Computed values

MoSSe in P63mc, +0.8% biaxial strain in the (0001) plane; PBE+D3(BJ); calculated direct band gap 1.496 eV
rock-salt niobium monocarbide in Fm-3m; r²SCAN; incompressibility 311 GPa [measured: bulk modulus 300 GPa (room-temperature experiment of Brown et al. 1966)]
Ga8Se7S in P3m1; PBE+D3; directionally averaged hole effective mass (harmonic mean) 0.237 m0
Al1 Au1 Te2 in P3m1, (0001) plane strained biaxially by -3.6%; optB88-vdW; electronic density of states near the Fermi level (within about 0.2 eV) 0.264 states/eV per atom; average Fermi velocity 2.861 10⁵ m/s; strain-induced change in total energy 13.38 meV atom⁻¹; avg. in-plane stress (+ = tension) -1.736 GPa
niobium phosphide in I4_1md, (110) plane strained biaxially by -1.5%; r²SCAN; calculated Eg 0.00 eV [measured: unstrained NbP (I41md): band gap 0 eV (a metal, no gap)]
ScNbSn4 in I422, +1.5% biaxial strain in the (110) plane; PBEsol; electronic density of states near the Fermi level (within about 0.2 eV) 0.766 states/eV per atom; strain-induced change in total energy 4.441 meV atom⁻¹; avg. in-plane stress (+ = tension) 2.076 GPa
MnGa4 in Im-3m; LDA (VWN) (remark: doubtful); electronic density of states near the Fermi level (within about 0.4 eV) 0.423 states/eV per atom
B2 O6 Pb1 Sn1 in R-3; PW91 (remark: without LO-TO splitting); highest-frequency Γ mode without LO–TO splitting 1187 1/cm
Cr1 Si1 Zr1 in Pnma; PBE; net spin moment 0.00 Bohr magnetons per atom
ordered Hf0.6Zr0.4N in Immm; PET-OMAD-S (machine-learned potential); GH 148.0 GPa; aggregate Young's modulus Y (VRH) 372.7 GPa; Poisson's ratio (Hill) 0.259; polycrystalline longitudinal elastic wave velocity vl 6.333 km s⁻¹; shear sound speed (polycrystalline) 3.612 km s⁻¹; θD^el 529.0 K
cinnabar mercury telluride, (0001) plane strained biaxially by -1%; PBEsol (remark: without LO-TO splitting); highest-frequency Γ mode without LO–TO splitting 164 1/cm [measured: HgTe (zinc blende, F-43m): highest zone-centre phonon 116 cm⁻¹ (film, 1.5 K, resonant Raman scattering)]
Ba1 Cu8 Fe1 Mg2 in P6_3/mmc; PBE; largest on-site spin moment 2.570 μB
Li2N2S3O3 in C2, +1% uniaxial strain along [100]; LDA; longest center-to-vertex distance in the Li coordination polyhedron 2.243 angstrom; strain averaged over the two transverse directions -0.226 %
zinc chromite in I4_1/amd, (001) plane strained biaxially by +2.25%; LDA; net spin moment 0.00 Bohr magnetons per atom
Fe2 Hg9 Mn2 in I-43m; PBE; calculated k-mesh bandgap (can be wider than the actual bandgap, values under 0.1 eV given as 0) 0.00 eV
RbFeTi3O8 in Cm; PBE+U; lattice constant a 14.45 angstrom; lattice constant b 3.022 angstrom; cell length c 10.24 angstrom; conventional unit-cell parameter β 134.5 °